Computed values

We ran GGA-PBEsol on Ni1 Sn2 Zn1 [#164] and found that its elastic Debye temperature is 279.4 K.

We ran GGA-PBEsol on cubic BaTiO3 [Pm-3m] (+5.4% shear strain between [001] and [110]) and found that its electron effective mass is 0.56 electron masses. In experiments on unstrained BaTiO3 (phase not stated), the electron mass is 10 m_e (smallest effective mass, slightly oxygen-deficient).

We ran GGA-PBE on Al1 Ga1 In1 N3 [#156] and found that its lattice constant a is 3.076 Å, its lattice constant c is 7.608 Å, its density is 6.752 g/cm³, its mean distance to the nearest neighbour is 2.144 Å, its shortest distance from In to its first shell of neighbours is 2.296 Å and its longest distance from In to its first shell of neighbours is 2.304 Å.

When Cu2 O4 Sn1 Zn1 [#164] ((0001) in-plane biaxial strain of +1.5%) is calculated with GGA-PBEsol, the calculated band gap is 0.0 eV.

When Y2ScAlO6 [P-6m2] (-0.5% biaxial strain in the (0001) plane) is calculated with MACE-MPA-0 (machine-learned potential) (remark: without LO-TO splitting), the highest zone-center phonon is 805 cm⁻¹.

We ran GGA-PBEsol on Ga2Al2N3As [Pm] (+1% uniaxial strain along [100]) and found that its calculated band gap is 0.0 eV.

When titanium(IV) oxychloride [#123] is calculated with GGA-PBE, the volume is 22 Å³ per atom.

When Mg4 S1 Se1 Te2 [#123] is calculated with SevenNet-l3i5 (machine-learned potential), the formation energy is -1.0 eV per atom.

When Ru2 Ta1 Ti1 [#123] is calculated with GGA-PBEsol, the volume is 15 Å³ per atom.

When Cl6 Cr1 K3 Na1 [#166] is calculated with GGA-PBEsol, the formation energy is -1.6 eV per atom.

When a sheet of Bi1 Sb1 Te3 is calculated with GGA-PBEsol, the ionization energy is 5.2 eV.

We ran PET-OMat-S (machine-learned potential) on Cr1 Nb1 S4 [#65] (remark: without LO-TO splitting) and found that its highest zone-center phonon is 389 cm⁻¹.

When tin(IV) sulfide [#227] is calculated with r2SCAN+rVV10, the volume is 23 Å³ per atom.

When NiAs-type nickel monotelluride ((0001) in-plane biaxial strain of -0.5%) is calculated with r²SCAN (remark: without LO-TO splitting), the highest zone-center phonon is 189 cm⁻¹.

When Hf2 O8 Si1 Sn1 [#44] is calculated with PET-OMat-S (machine-learned potential), the bulk modulus is 202 GPa.

When Al5 As1 Sb4 [#123] is calculated with LAK (remark: doubtful: it includes the strain energy of another functional's geometry), the formation energy is 0.5 eV per atom.

We ran GGA-PBEsol on CuAu-ordered Ga2PAs [P-4m2] (remark: doubtful) and found that its static dielectric constant is 14.

We ran MACE-MPA-0 (machine-learned potential) on Al2 Ga1 In1 S6 [#8] and found that its lowest optical phonon at the zone centre (negative if imaginary) is 53.96 cm⁻¹.

We ran optB86b-vdW on aluminium niobate [#115] (under 10 GPa pressure) (remark: doubtful) and found that its electron effective mass is 0.73 electron masses.

When Fe1 Ni1 Pd1 Pt1 [#47] ((010) in-plane biaxial strain of -2.4%) is calculated with PET-OMat-S (machine-learned potential), the volume is 13 Å³ per atom.

When cubic germanium monotelluride [#225] is calculated with GGA-PBEsol, the volume is 26 Å³ per atom. In the lab, it shows a volume of 27.27 Å³/atom (diffraction).

We ran Tersoff (force field) on Ge3Si5 [Amm2] (-1.6% uniaxial strain along [010]) and found that its energy relative to the unstrained cell is 2.396 meV/atom and its uniaxial stress, positive in tension is -2.276 GPa.

When Au2 F14 Hf2 Mn1 [#12] is calculated with PBE+U, the lattice constant a is 9.217 Å, the lattice constant b is 6.694 Å, the lattice constant c is 9.689 Å and the β of the conventional cell is 90.40 °.

We ran GGA-PBE on Ta2O5 [Cmmm] (+2% uniaxial strain along [010], other dimensions held) and found that its calculated smallest direct gap is 2.838 eV. In the lab, unstrained Ta2O5 (Amm2) shows a band gap of 4.0 eV (powder, diffuse reflectance).